Task: estimate the LDA result for NbW intermetallic (space group Cmmm).
Answer: near-Fermi-level density of states (DOS, window half-width ≈ 0.4 eV) 0.694 states/eV per atom

Task: estimate the LDA result for LiIr6P4 (lithium iridium phosphide) (space group P-6m2).
Answer: near-Fermi-level density of states (DOS, window half-width ≈ 0.4 eV) 0.383 states/eV per atom

Q: What does rVV10 give for Ti2PdZn intermetallic (space group P4/mmm)?
A: The near-Fermi-level density of states (DOS, window half-width ≈ 0.4 eV) is 1.172 states/eV per atom.

Q: What does PBE give for PdCo intermetallic (space group P-3m1) ((0001) biaxial strain, ε∥ = -3%, ε⊥ = 0) (remark: not the ground state; doubtful: the average over energy may be far from the value at the Fermi level itself, and can even change the other way)?
A: The near-Fermi-level density of states (DOS, window half-width ≈ 0.4 eV) is 0.988 states/eV per atom.

Task: estimate the vdW-DF-C09 result for CoPtNi6Si4 (cobalt platinum nickel silicide) (space group Pm) ([010] axis strained uniaxially by -0.8%).
Answer: near-Fermi-level density of states (DOS, window half-width ≈ 0.4 eV) 0.428 states/eV per atom

Q: What does rSCAN give for WCoSi (tungsten cobalt silicide) (space group Amm2) (+1.6% [010] uniaxial strain, lateral dimensions fixed)?
A: The near-Fermi-level density of states (DOS, window half-width ≈ 0.4 eV) is 0.566 states/eV per atom.

Task: estimate the revPBE result for FeGeSi (space group Fmmm).
Answer: near-Fermi-level density of states (DOS, window half-width ≈ 0.4 eV) 0.423 states/eV per atom and maximum atom-resolved spin moment 1.129 Bohr magnetons

Task: estimate the PBEsol result for NbRu2IrO8 (niobium ruthenium iridium oxide) (space group Imm2) (at 5 GPa).
Answer: near-Fermi-level density of states (DOS, window half-width ≈ 0.4 eV) 0.467 states/eV per atom

Task: estimate the r2SCAN result for zirconium ruthenium phosphide (space group Pnma) ([001] axis strained uniaxially by -0.5%).
Answer: near-Fermi-level density of states (DOS, window half-width ≈ 0.4 eV) 0.509 states/eV per atom, E(ε) − E(0) 0.314 meV atom⁻¹ and stress along the uniaxial loading direction (positive for tension) -1.448 GPa

Q: What does AM05 give for Sr3HfRuO7 (strontium hafnium ruthenium oxide) (space group I4mm) (remark: doubtful: the run may have ended in a false, metastable or unconverged electronic or spin state)?
A: The near-Fermi-level density of states (DOS, window half-width ≈ 0.4 eV) is 0.398 states/eV per atom and the maximum atom-resolved spin moment is 0.001 Bohr magnetons.

Task: estimate the PBEsol result for InAuO (space group Cmme).
Answer: near-Fermi-level density of states (DOS, window half-width ≈ 0.4 eV) 0.137 states/eV per atom

Q: What does PBE give for HfAl intermetallic (space group Imma)?
A: The near-Fermi-level density of states (DOS, window half-width ≈ 0.4 eV) is 0.493 states/eV per atom.

Task: estimate the PBE result for Hf2ZrTaO8 (hafnium zirconium tantalum oxide) (space group Pmm2) (biaxially strained by +0.5% in the (001) plane) (remark: doubtful).
Answer: near-Fermi-level density of states (DOS, window half-width ≈ 0.4 eV) 0.292 states/eV per atom

Task: estimate the LDA result for Pt8In2Se (platinum indium selenide) (space group P4/mmm).
Answer: near-Fermi-level density of states (DOS, window half-width ≈ 0.4 eV) 0.435 states/eV per atom

Task: estimate the LDA result for TaReS4 (tantalum rhenium sulfide) (space group P-3m1) (at 6 GPa).
Answer: near-Fermi-level density of states (DOS, window half-width ≈ 0.4 eV) 0.701 states/eV per atom

Task: estimate the r2SCAN result for InAg3O2 (indium silver oxide) (space group Cmme).
Answer: near-Fermi-level density of states (DOS, window half-width ≈ 0.4 eV) 0.109 states/eV per atom

Q: What does PBEsol give for NbWS4 (niobium tungsten sulfide) (space group P21/c) (at 5 GPa)?
A: The near-Fermi-level density of states (DOS, window half-width ≈ 0.4 eV) is 0.920 states/eV per atom.

Task: estimate the PBEsol result for Pt8In2Te (platinum indium telluride) (space group P4/mmm) ((001) biaxial strain, ε∥ = -4.5%, ε⊥ = 0).
Answer: near-Fermi-level density of states (DOS, window half-width ≈ 0.4 eV) 0.356 states/eV per atom, E(ε) − E(0) 110.6 meV atom⁻¹ and mean in-plane stress (negative in compression) -26.63 GPa

Task: estimate the PBE result for LiAg3Rh2O6 (space group C2/m) (+1.5% uniaxial strain along [001]).
Answer: near-Fermi-level density of states (DOS, window half-width ≈ 0.4 eV) 0.488 states/eV per atom, spin polarization near the Fermi level -41.45 %, maximum atom-resolved spin moment 0.560 Bohr magnetons, E(ε) − E(0) 1.150 meV atom⁻¹ and stress along the uniaxial loading direction (positive for tension) 2.075 GPa

Task: estimate the rSCAN result for zirconium diarsenide (space group Pnma) ([100]–[010] shear strain: +4.5%).
Answer: near-Fermi-level density of states (DOS, window half-width ≈ 0.4 eV) 0.173 states/eV per atom

Q: What does PBEsol give for Hf2S2SeTe (space group Pm) (remark: doubtful: the average over energy may be far from the value at the Fermi level itself, and can even change the other way)?
A: The near-Fermi-level density of states (DOS, window half-width ≈ 0.4 eV) is 0.335 states/eV per atom.

Q: What does PBEsol give for Ag2CuSn intermetallic (space group Pm) ([010] axis strained uniaxially by -1.6%)?
A: The near-Fermi-level density of states (DOS, window half-width ≈ 0.4 eV) is 0.262 states/eV per atom.

Task: estimate the r2SCAN+rVV10 result for W3Ti5Si6Ge2 (space group Pmm2).
Answer: near-Fermi-level density of states (DOS, window half-width ≈ 0.4 eV) 0.429 states/eV per atom

Measurements on TiFe2 (P63/mmc) find an ordered moment of 1.4 μB (for Fe, the largest, on the 6h site, at 4 K).
Q: What does LAK give for hexagonal Laves phase TiFe2 ((0001) biaxial strain, ε∥ = -4.5%, ε⊥ = 0) (remark: doubtful)?
A: The near-Fermi-level density of states (DOS, window half-width ≈ 0.4 eV) is 0.596 states/eV per atom, the spin polarization near the Fermi level is -3.12 % and the maximum atom-resolved spin moment is 2.199 Bohr magnetons.

Q: What does PBE give for ordered Hf0.2Ti0.8Se2 (space group P-3m1) (biaxially strained by +1.6% in the (0001) plane) (remark: doubtful: the average over energy may be far from the value at the Fermi level itself, and can even change the other way)?
A: The near-Fermi-level density of states (DOS, window half-width ≈ 0.4 eV) is 0.292 states/eV per atom.

Q: What does r2SCAN give for PtBiSb (platinum bismuth antimonide) (space group R3) (biaxially strained by -1% in the (0001) plane)?
A: The near-Fermi-level density of states (DOS, window half-width ≈ 0.4 eV) is 0.232 states/eV per atom, the E(ε) − E(0) is 2.275 meV atom⁻¹ and the mean in-plane stress (negative in compression) is -1.597 GPa.

Task: estimate the PBEsol result for K2TlInO2Se2 (space group Pmm2).
Answer: near-Fermi-level density of states (DOS, window half-width ≈ 0.4 eV) 0.205 states/eV per atom

Task: estimate the LAK result for TiV2NbO8 (titanium vanadium niobium oxide) (space group Cmm2).
Answer: near-Fermi-level density of states (DOS, window half-width ≈ 0.4 eV) 0.221 states/eV per atom, spin polarization near the Fermi level 99.82 % and maximum atom-resolved spin moment 1.518 Bohr magnetons

Q: What does PBEsol give for WMoRuO9 (space group P4mm) (+1% biaxial strain in the (110) plane) (remark: doubtful)?
A: The near-Fermi-level density of states (DOS, window half-width ≈ 0.4 eV) is 0.304 states/eV per atom.

Task: estimate the PBE result for Ni5Cu3Al4 (space group P3m1) (at 15 GPa).
Answer: near-Fermi-level density of states (DOS, window half-width ≈ 0.4 eV) 0.454 states/eV per atom

Task: estimate the PBEsol result for Be3MnAu3Li intermetallic (space group R3).
Answer: near-Fermi-level density of states (DOS, window half-width ≈ 0.4 eV) 0.270 states/eV per atom and maximum atom-resolved spin moment 3.589 Bohr magnetons

Q: What does LDA give for GaB2Sb2P (space group Amm2)?
A: The near-Fermi-level density of states (DOS, window half-width ≈ 0.4 eV) is 0.292 states/eV per atom.